Simulation summary

| Compound | Symmetry | Case | Functional | Atomic volume [Å³/atom] | experimental value |
|---|---|---|---|---|---|
| ordered Mg0.25Zn0.75Te | No. 115 | - | vdW-DF-cx | 30 | - |
| MnP-type palladium monosilicide | - | at 3 GPa | optPBE-vdW | 15 | PdSi (Pnma) at ambient pressure: volume = 14.51 Å³/atom (diffraction) |
| Ag8Pd | P-3m1 | - | GFN1-xTB (tight binding) | 19 | - |
| aluminum copper fluoride AlCuF6 | No. 148 | - | SevenNet-l3i5 (machine-learned potential) | 11 | - |
| CaOsFeP2 | I-4m2 | - | TM | 15 | - |
| Mo-Ru-Ag-Al compound Mo3Ru3AgAl | No. 25 | - | MACE-MPA-0 (machine-learned potential) | 15 | - |
| Au-Ni compound Au6Ni5 | No. 71 | - | r2SCAN | 15 | - |
| Sc-Ru-Au compound Sc2RuAu | No. 225 | - | LAK | 18 | - |
| Nd-Cu-Ga compound NdCuGa3 | No. 107 | - | PBEsol | 18 | volume = 18.29 Å³/atom (200 K, diffraction) |
| ordered Hg0.5Zn0.5S0.5Se0.5 | No. 160 | - | LDA | 23 | - |
| rhombohedral S | R-3 | at 0.5 GPa | LDA | 19 | S (R-3) at ambient pressure: volume = 23.56 Å³/atom (183 K, diffraction) |
| MgInF5 | C2/c | - | r2SCAN | 13 | - |
| Te (tellurium) | No. 152 | -1.2% uniaxial strain along [0001] | TPSSh | 35 | unstrained Te (P3121): volume = 33.99 Å³/atom (diffraction) |
| Ni-Au compound Ni7Au2 | No. 162 | - | MACE-MPA-0 (machine-learned potential) | 13 | - |
| Mg5HgS4Se2 | No. 156 | - | MACE-MPA-0 (machine-learned potential) | 25 | - |
| Fe-Pt-Co-Ni compound Fe3Pt5CoNi | No. 6 | - | PBEsol | 13 | - |
| ordered CuIn0.5Al0.5Se2 | No. 39 | - | r2SCAN | 23 | - |
| NiAs-type aluminium arsenide | No. 194 | -1% biaxial strain in the (0001) plane | AM05 | 18 | unstrained AlAs (F-43m): volume = 22.67 Å³/atom (diffraction) |
| Cu2ZrSe2Te | No. 44 | - | PBEsol | 24 | - |
| Bi2Ge2S7 | C2/m | - | PBEsol | 26 | - |
| iridium nickel gallium carbide Ir2Ni4Ga2C | No. 123 | - | r2SCAN | 12 | - |
| P (elemental phosphorus) | No. 166 | +2.4% uniaxial strain along [0001] | vdW-DF2 | 30 | unstrained P (Cmce): volume = 19.03 Å³/atom (293 K, diffraction) |
| tetragonal scheelite bismuth orthovanadate | - | - | r2SCAN | 13 | BiVO4 (Pbcn): volume = 13.51 Å³/atom (diffraction) |
| YGe3 | Cmcm | +1% biaxial strain in the (100) plane | r2SCAN | 21 | - |